{"compound": "GaIn5P6", "space_group": "No. 115", "system": "+2% uniaxial strain along [001]", "method": "PET-OMat-S+D3(BJ) (machine-learned potential)", "volume [A^3/atom]": 25}
{"compound": "Ni2YSi2", "space_group": "No. 139", "experiment": "volume 14.97 Å³/atom (diffraction)", "method": "PBE", "volume [A^3/atom]": 15}
{"compound": "CoPtB2", "space_group": "No. 119", "system": "+0.5% biaxial strain in the (001) plane", "method": "CHGNet 0.3.0 (machine-learned potential)", "volume [A^3/atom]": 10}
{"compound": "ordered In0.5Ga1.5O3", "space_group": "No. 146", "method": "SevenNet-l3i5 (machine-learned potential)", "volume [A^3/atom]": 11}
{"compound": "ordered Ge0.75Si0.25", "space_group": "No. 187", "system": "+2% uniaxial strain along [0001]", "method": "PET-OMAD-S (machine-learned potential)", "volume [A^3/atom]": 22}
{"compound": "Ag3VO4 (silver orthovanadate)", "space_group": "No. 15", "experiment": "volume 14.55 Å³/atom (153 K, diffraction)", "method": "MACE-MPA-0 (machine-learned potential)", "volume [A^3/atom]": 16}
{"compound": "VLaBa2O6", "space_group": "No. 12", "method": "SevenNet-0 (machine-learned potential)", "volume [A^3/atom]": 16}
{"compound": "In4Al4P4Sb3As", "space_group": "R3m", "method": "PBE", "volume [A^3/atom]": 27}
{"compound": "alpha′-InAg3", "experiment": "volume 17.79 Å³/atom (diffraction)", "method": "r2SCAN+D4", "volume [A^3/atom]": 18}
{"compound": "ZrMoN2", "space_group": "P-3m1", "method": "LDA", "volume [A^3/atom]": 11}
{"compound": "GeBi2Sb2Te7", "space_group": "No. 164", "system": "+2% biaxial strain in the (0001) plane", "method": "rev-vdW-DF2", "volume [A^3/atom]": 33}
{"compound": "Zn3Mg4O7", "space_group": "No. 44", "system": "+2% biaxial strain in the (010) plane", "method": "PBE", "volume [A^3/atom]": 10}